Simulation summary

Formula  Space group  System  experiment  Functional  Remark  Result
Co2CuGe2  Pmma, orthorhombic  +1.6% isotropic strain within the (100) plane  -  MACE-MPA-0 (machine-learned potential)  -  mean atomic volume 13.1 Å³ per atom
WMoS4  P-3m1  +1% biaxial strain in the (0001) plane  -  MACE-MPA-0+D3(BJ) (machine-learned potential)  -  mean atomic volume 18.1 Å³ per atom
ordered In0.25Al0.75P  R3m, rhombohedral  +1.5% isotropic strain within the (10-10) plane  -  PET-MAD-S 1.6+D3(BJ) (machine-learned potential)  -  energy relative to the unstrained structure 4.740 meV/atom; half-trace of the in-plane stress tensor (compression negative) 2.275 GPa
GaIn3P3Sb  Pmm2, orthorhombic  -  -  PET-MAD-S 1.6 (machine-learned potential)  -  formation enthalpy -0.31 eV/atom
Mg2O8Ti3  P63mc, hexagonal  uniaxially strained by +1.5% along [0001]  -  rigid-ion Morse (force field)  -  mean atomic volume 11.3 Å³ per atom
Ga2Ru  P4/mmm, tetragonal  -  -  rSCAN  -  N(E) within ~0.2 eV of E_F 0.338 states/eV per atom; average Fermi velocity 9.030 10⁵ m/s
AlAs2Ga2Sb  Imm2, orthorhombic  -  -  RPBE  -  mean atomic volume 26.5 Å³ per atom
ordered MnGa0.5Al0.5  Pmmm, orthorhombic  -  -  DFT (PBE)  -  N(E_F) 0.507 states/eV per atom; average Fermi velocity 4.278 10⁵ m/s; spin polarization near the Fermi level -35.08 %; maximum local spin moment 2.435 μ_B
PbVO3  P4mm  -  -  r2SCAN+rVV10  -  maximum local spin moment 1.005 μ_B
AlGaPSb  I212121, orthorhombic  [100]–[001] shear strain: +3.6%  -  DFT (PBE)  -  mean nearest-neighbour distance 2.480 angstrom; shortest P–neighbor distance in the first coordination shell 2.425 angstrom; maximum first-shell P–neighbour separation r_max 2.474 angstrom
WMoSe4  -  sheet, +1% biaxial strain in its plane  -  MACE-MPA-0 (machine-learned potential)  -  lowest optical-branch frequency at the BZ center (negative for an imaginary mode) 100.9 cm^-1
ordered MnSe0.5Te0.5  -  2D form  -  HSEsol  -  maximum local spin moment 2.746 μ_B
GeO8Ti2Zr  Imm2, orthorhombic  -  -  LAK  -  calculated energy band gap 2.12 eV
Sc5InN6  Cmmm  -  -  MACE-MPA-0 (machine-learned potential)  without LO-TO splitting  highest-frequency Γ mode without LO–TO splitting 569 cm^-1
Co2GeNi2Si3  Pm, monoclinic  -  -  DFT (PBEsol)  -  density 6.817 g/cm3; mean nearest-neighbour distance 2.270 angstrom; length of lattice vector a 5.228 angstrom; b-axis length 3.140 angstrom; length of lattice vector c 5.818 angstrom; ∠(a, c) of the conventional cell 90.31 deg
BiSbSeTe2  Cm, monoclinic  -  -  PBEsol+D3(BJ)  -  mean atomic volume 29.1 Å³ per atom
AlGaIn2O6  P-6m2, hexagonal  P = 4 GPa  -  DFT-LDA  -  electron effective mass m* 0.26 m_e
ScAlB2N4  P1  P1 order with 67% unlike pairs  -  MACE-MPA-0 (machine-learned potential)  doubtful: the cells may differ in a second way, such as a distortion that only some of them made, so their differences needn't come from the stated change  mean atomic volume 11.1 Å³ per atom
Co2FeSi6Tm3  Immm, orthorhombic  -  -  DFT (PBE)  -  formation enthalpy -0.63 eV/atom
GeIn  I-4m2, tetragonal  -  -  PET-OMat-S (machine-learned potential)  -  mean atomic volume 23.5 Å³ per atom
Al3GaN8Sc4  Pm, monoclinic  -  -  PET-OMAD-S (machine-learned potential)  -  K_0 214 GPa
CGeSnTi  P3m1, trigonal  -  -  r2SCAN meta-GGA  -  N(E) within ~0.2 eV of E_F 0.671 states/eV per atom
AgCsO  I4/mmm, tetragonal  uniaxially strained by +1.5% along [100]  unstrained AgCsO (I4/mmm): volume = 26.96 Å³/atom (diffraction)  DFT (PBEsol)  -  mean atomic volume 26.5 Å³ per atom
SrScIr4  F-43m  +3% biaxial strain in the (001) plane  -  DFT (PBEsol)  -  N(E) within ~0.2 eV of E_F 0.803 states/eV per atom; energy relative to the unstrained structure 12.90 meV/atom; half-trace of the in-plane stress tensor (compression negative) 3.628 GPa